Task: estimate the HSE06 result for orthorhombic SrLiIn4Pd2 (space group Immm, No. 71).
Answer: volume per atom 22.4 Å³ per atom

Q: What does r2SCAN give for beta-MoB2 (space group R-3m, No. 166)?
A: The volume per atom is 9.1 Å³ per atom.
Experimentally, MoB2 (P6/mmm) has a volume of 8.14 Å³/atom (diffraction).

Task: estimate the OFR2 result for monoclinic ZnInGe3 (space group Cm, No. 8).
Answer: volume per atom 20.3 Å³ per atom

Task: estimate the PET-OMAD-S (machine-learned potential) result for tetragonal Ir3PtSi4 (space group P4/mmm, No. 123).
Answer: volume per atom 13.3 Å³ per atom

Task: estimate the PET-OMAD-S (machine-learned potential) result for tetragonal ordered MgS0.5Se0.5 (space group P-4m2, No. 115).
Answer: volume per atom 24.6 Å³ per atom

Task: estimate the PBEsol0+SOC result for rhombohedral Pb3SnS4 (space group R-3m, No. 166) (external pressure of 2 GPa).
Answer: volume per atom 24.1 Å³ per atom

Task: estimate the GFN1-xTB (tight binding) result for tetragonal ordered InP0.2As0.8 (space group I-4m2, No. 119) (under biaxial strain of -1.2% in the (001) plane).
Answer: volume per atom 27.6 Å³ per atom

Q: What does TM give for tetragonal YGaO2Te (space group P4mm, No. 99)?
A: The volume per atom is 18.1 Å³ per atom.

Task: estimate the rVV10 result for orthorhombic N3Cl (space group Cmc2_1, No. 36).
Answer: volume per atom 16.6 Å³ per atom

Q: What does PBEsol+D3(BJ) give for monoclinic Mg2Zn2STe2Se (space group Pm, No. 6)?
A: The volume per atom is 26.1 Å³ per atom.

Q: What does HSE06 give for orthorhombic TaRh2 (space group Cmmm, No. 65)?
A: The volume per atom is 14.7 Å³ per atom.

Q: What does MACE-MPA-0 (machine-learned potential) give for monoclinic SnPbHgO2Cl2 (space group Cm, No. 8)?
A: The volume per atom is 22.8 Å³ per atom.

Task: estimate the r2SCAN+SOC result for Sn6S5Se (space group P-3m1).
Answer: volume per atom 24.9 Å³ per atom

Task: estimate the PET-OMAD-S (machine-learned potential) result for chalcopyrite CuBSe2.
Answer: volume per atom 16.5 Å³ per atom

Task: estimate the PBEsol result for In2AlP2As (space group I-4m2).
Answer: volume per atom 24.4 Å³ per atom

Task: estimate the PBEsol result for tetragonal ordered Hf0.5Ti0.5Au (space group P4mm, No. 99) (external pressure of 5 GPa).
Answer: volume per atom 17.1 Å³ per atom

Q: What does r2SCAN give for scheelite-type SrWO4?
A: The volume per atom is 14.7 Å³ per atom.

Task: estimate the HISS result for orthorhombic ZnGa2O4 (space group Imma, No. 74).
Answer: volume per atom 10.1 Å³ per atom

Task: estimate the PET-OMAD-S (machine-learned potential) result for rhombohedral MgZn3S2Te2 (space group R3m, No. 160).
Answer: volume per atom 24.4 Å³ per atom

Task: estimate the BLYP result for zinc-blende BP (+2% strain applied along the [110] axis).
Answer: volume per atom 12.3 Å³ per atom
When unstrained BP (F-43m) is measured, the volume is 11.68 Å³/atom (diffraction).

Task: estimate the LDA result for orthorhombic La2CdO2 (space group Fmmm, No. 69).
Answer: volume per atom 21.4 Å³ per atom

Task: estimate the r2SCAN result for cubic BeZn3Te4 (space group P-43m, No. 215) (under biaxial strain of -1.5% in the (001) plane).
Answer: volume per atom 26.6 Å³ per atom

Q: What does r2SCAN give for TiNbGe2As2 (space group P4mm)?
A: The volume per atom is 16.8 Å³ per atom.

Q: What does r2SCAN give for tetragonal CoNiZn2 (space group P4/mmm, No. 123)?
A: The volume per atom is 11.4 Å³ per atom.

Task: estimate the PBEsol result for TaNbNi (space group Ima2).
Answer: volume per atom 15.2 Å³ per atom

Q: What does r2SCAN give for tetragonal ordered Sc0.5Al0.5N (space group P4/mmm, No. 123) (external pressure of 3 GPa)?
A: The volume per atom is 9.9 Å³ per atom.

Q: What does PBEsol+D3(BJ) give for 1T-SnSe2?
A: The volume per atom is 23.8 Å³ per atom.
Experimentally, it has a volume of 25.73 Å³/atom (diffraction).

Task: estimate the CAM-B3LYP result for orthorhombic CaAuP (space group Cmcm, No. 63).
Answer: volume per atom 21.2 Å³ per atom
In experiments on CaAuP (P63/mmc), the volume is 20.47 Å³/atom (diffraction).

Q: What does HSE06 give for cubic Pt3Rh (space group Pm-3m, No. 221) (external pressure of 6 GPa)?
A: The volume per atom is 14.4 Å³ per atom.

Task: estimate the PBEsol result for orthorhombic Na3SbS2Se2 (space group Fmm2, No. 42).
Answer: volume per atom 24.2 Å³ per atom

Q: What does PET-OMat-S (machine-learned potential) give for orthorhombic ordered In0.8Ga0.2Sb (space group Imm2, No. 44)?
A: The volume per atom is 35.2 Å³ per atom.

Task: estimate the PBEsol result for CrCo2Al (space group Fm-3m).
Answer: volume per atom 11.2 Å³ per atom